DFT results

When rhombohedral PdCrO₂ (R-3m) is calculated with r²SCAN+rVV10, Reuss's bound, as under hydrostatic pressure, the bulk modulus is 182 GPa.

When gamma'-MoC (P63/mmc) is calculated with DFT-LDA, the bulk modulus is 373 GPa.

When cubic ScF₃ is calculated with RPBE, the bulk modulus is 82 GPa. Experiment gives it a bulk modulus of 60 GPa (powder, high-pressure diffraction in silicone oil).

We ran AM05 on AlB2-type TiB2 (P6/mmm) and found that its bulk modulus is 268 GPa. In the lab, TiB2 (P6/mmm) shows a bulk modulus of 252 GPa (hexagonal, from single-crystal elastic constants).

When AlB2-type VB₂ (P6/mmm) is calculated with rVV10, the bulk modulus is 283 GPa. Measurements on VB2 (P6/mmm) find a bulk modulus of 262 GPa (high-pressure X-ray diffraction).

When Ni3Sn4 (C2/m) is calculated with HSEsol, the bulk modulus is 126 GPa.

We ran revTPSS on xenotime HoPO₄ and found that its bulk modulus is 146 GPa. In the lab, it shows a bulk modulus of 152 GPa (zircon, single crystal, 300 K, high-pressure single-crystal XRD).

When pyrite-type PtAs₂ is calculated with PBE+D3, the bulk modulus is 151 GPa. As measured, it has a bulk modulus of 224 GPa (cubic pyrite, powder, synchrotron X-ray diffraction in diamond anvil cell).

When V2GeC (P63/mmc) is calculated with revPBE+D3, the bulk modulus is 210 GPa. Experimentally, it has a bulk modulus of 165 GPa (MAX phase).

When perovskite NdScO₃ is calculated with DFT-LDA, the bulk modulus is 187 GPa.

We ran MS2 on cubanite (CuFe₂S₃) and found that its bulk modulus is 68 GPa. Experimentally, it has a bulk modulus of 55.3 GPa (orthorhombic cubanite, single crystal, 300 K, single-crystal X-ray compression).

When orthorhombic CsSCN (Pnma) is calculated with PBEsol, Reuss's bound at 300 K, on the crystal relaxed again in that, the bulk modulus is 8 GPa. Experimentally, it has a bulk modulus of 13.2 GPa (adiabatic).

We ran r²SCAN+rVV10 on cubic perovskite KMnF3 (Pm-3m) and found that its bulk modulus is 73 GPa. In the lab, KMnF3 (Pm-3m) shows a bulk modulus of 64.89 GPa (perovskite, single crystal, 298 K, adiabatic, ultrasonic pulse).

When scheelite-type BaWO4 (I41/a) is calculated with PET-OMat, Reuss's bound at 300 K, on a structure that the potential relaxed and DFT didn't, the bulk modulus is 50 GPa. In experiments on it, the bulk modulus is 57 GPa.

We ran vdW-DF2 on Cs2AgBiCl6 double perovskite (Fm-3m) and found that its bulk modulus is 24 GPa.

When hexagonal Fe₂P (P-62m) is calculated with r²SCAN, Reuss's bound at 300 K, the bulk modulus is 205 GPa. When it is measured, the bulk modulus is 165 GPa (powder).

When cubic KNbO₃ (Pm-3m) is calculated with GGA-PBE, the bulk modulus is 176 GPa. Experiment gives KNbO3 (Amm2) a bulk modulus of 142 GPa (high-pressure X-ray diffraction).

When alpha-Dy is calculated with BEEF-vdW, the bulk modulus is 42 GPa. When it is measured, the bulk modulus is 40.5 GPa (α, hexagonal).

We ran B3LYP on B1 LaTe and found that its bulk modulus is 53 GPa. In the lab, it shows a bulk modulus of 60.6 GPa.

We ran r²SCAN+D4 on pyrochlore Yb₂Ti₂O₇ and found that its bulk modulus is 206 GPa. Experimentally, it has a bulk modulus of 219 GPa (high-pressure X-ray diffraction).

We ran revPBE on rocksalt RbF and found that its bulk modulus is 19 GPa. In experiments on it, the bulk modulus is 27.7 GPa (295 K, average of room-temperature measurements in Landolt-Börnstein).

We ran vdW-DF2 on monoclinic MnB₄ (P2₁/c) and found that its bulk modulus is 238 GPa. Experiment gives it a bulk modulus of 254 GPa (monoclinic, Peierls-distorted, synchrotron powder X-ray diffraction in diamond anvil cell).

When δ3-MoN is calculated with r²SCAN+D4, the bulk modulus is 366 GPa. In the lab, it shows a bulk modulus of 345 GPa (powder, synchrotron X-ray diffraction in a diamond anvil cell).

When tetragonal In (I4/mmm) is calculated with vdW-DF3-opt2, the bulk modulus is 39 GPa. When it is measured, the bulk modulus is 41.1 GPa (tetragonal, 298 K).